Calculated properties

VNi3 (space group Pmmn) by SOGGA -> cell volume per atom 10.7 Å³ per atom [observed: VNi3 (I4/mmm): volume = 11.14 Å³/atom (diffraction)]